{"formula": "Rb₂LaYO₄", "sg": "P2/m", "xc": "DFT-PBEsol", "formation energy [eV/atom]": -2.74}
{"formula": "C₁₈H₈N₄O₂", "sg": "C2/m", "case": "at a pressure of 4 GPa", "xc": "DFT (LDA)", "theoretical minimum vertical band gap [eV]": 0.997}
{"formula": "AgCuHgGeTe₄", "sg": "Ama2", "xc": "DFT-HSE06", "theoretical band-gap energy [eV]": 0.00}
{"formula": "ScTaS4", "sg": "P2/m", "xc": "HISS+SOC", "theoretical band-gap energy [eV]": 1.07}
{"formula": "ordered Cs₁.₅Na₁.₅As", "sg": "P3m1", "xc": "DFT-PBEsol", "formation energy [eV/atom]": -0.33}
{"formula": "NiS₂", "sg": "P6₃mc", "case": "under uniaxial strain of -2.4% in the [112̄0] direction", "xc": "HISS", "average DOS within approximately ±0.2 eV of the Fermi level [states/eV per atom]": 0.145}
{"formula": "LiLaTi₂O₆", "sg": "Amm2", "xc": "SevenNet-0 (machine-learned potential)", "formation energy [eV/atom]": -3.07}
{"formula": "Nb2WCo4Cu", "sg": "Pmmm", "xc": "DFT-PBEsol", "formation energy [eV/atom]": -0.04}
{"formula": "YZrNO₂", "sg": "I2₁2₁2₁", "case": "at a pressure of 12 GPa", "xc": "SevenNet-0 (machine-learned potential)", "volume per atom [A^3/atom]": 12.8}
{"formula": "TiNi₅", "sg": "Cmmm", "case": "biaxially strained by -1.5% in the (001) plane", "xc": "DFT-PBEsol", "volume per atom [A^3/atom]": 10.8}
{"formula": "KBaGeO₃F", "sg": "P6̄m2", "xc": "DFT-r2SCAN", "D_calc [g/cm3]": 3.527, "⟨dNN⟩ [Å]": 2.093, "lattice constant a [Å]": 5.942}
{"formula": "Bi₃O", "sg": "P6₃/mcm", "xc": "HSE12s+SOC", "remark": "doubtful", "average DOS within approximately ±0.2 eV of the Fermi level [states/eV per atom]": 0.351}
{"formula": "monoclinic KO₃Cl", "measured": "formation enthalpy -397.7 kJ/mol (298.15 K, National Bureau of Standards evaluation of thermochemical measurements)", "xc": "TPSS", "remark": "doubtful: it includes the strain energy of another functional's geometry", "formation energy [eV/atom]": -0.67}
{"formula": "IrRh₆In", "sg": "P4/mmm", "xc": "DFT-HSE06", "volume per atom [A^3/atom]": 14.2}
{"formula": "CsNa₂TaSe₃O", "sg": "Cm", "case": "at a pressure of 1 GPa", "xc": "DFT-HSE06", "lattice constant a [Å]": 9.179, "lattice constant b [Å]": 10.26, "c [Å]": 5.926, "D_calc [g/cm3]": 4.525, "⟨dNN⟩ [Å]": 2.351, "d_min(O–first shell) [Å]": 1.783}
{"formula": "GaBr₂", "sg": "C2/m", "case": "at a pressure of 1.5 GPa", "xc": "SOGGA11", "me* [m0]": 0.47}
{"formula": "Cd₂HfZrN₄", "sg": "P2/m", "xc": "PET-MAD-S 1.6 (machine-learned potential)", "Hill-averaged shear modulus GH [GPa]": 84.28, "isotropic Young's modulus in the Voigt–Reuss–Hill (VRH) scheme [GPa]": 219.7, "Hill-averaged Poisson ratio": 0.303, "longitudinal sound velocity vl (polycrystalline) [km/s]": 5.742, "polycrystalline shear wave velocity [km/s]": 3.050, "ΘD (elastic) [K]": 435.9}
{"formula": "Sc₅PdAl₄", "sg": "P4/mmm", "xc": "HSE12+SOC", "remark": "doubtful", "average DOS within approximately ±0.2 eV of the Fermi level [states/eV per atom]": 0.255}
{"formula": "AlGaSb₂O₈", "sg": "Cm", "xc": "MACE-MPA-0 (machine-learned potential)", "remark": "without LO-TO splitting", "ω_max(Γ) [cm⁻¹]": 895}
{"formula": "Cs₂Mg₂KTlTe₄", "sg": "Cm", "xc": "DFT-PBEsol", "theoretical minimum vertical band gap [eV]": 1.850}
{"formula": "brookite TiO2", "sg": "Pbca", "case": "+1.12% shear strain between [001] and [010]", "xc": "Buckingham (force field)", "energy relative to the unstrained structure [meV atom⁻¹]": 0.657, "shear stress σs [GPa]": 1.778}
{"formula": "In₆NSb₅", "sg": "Pmmm", "xc": "DFT-HSE06", "average DOS within approximately ±0.4 eV of the Fermi level [states/eV per atom]": 0.413}
{"formula": "Pb₂Cd₂SnSe₅", "sg": "R3̄m", "case": "ordered R3̄m structure with 25% unlike-atom pairs", "xc": "PET-OMat-S (machine-learned potential)", "volume per atom [A^3/atom]": 27.0}
{"formula": "La₂NAs", "sg": "P4/nmm", "xc": "optPBE-vdW", "average DOS within approximately ±0.2 eV of the Fermi level [states/eV per atom]": 0.112}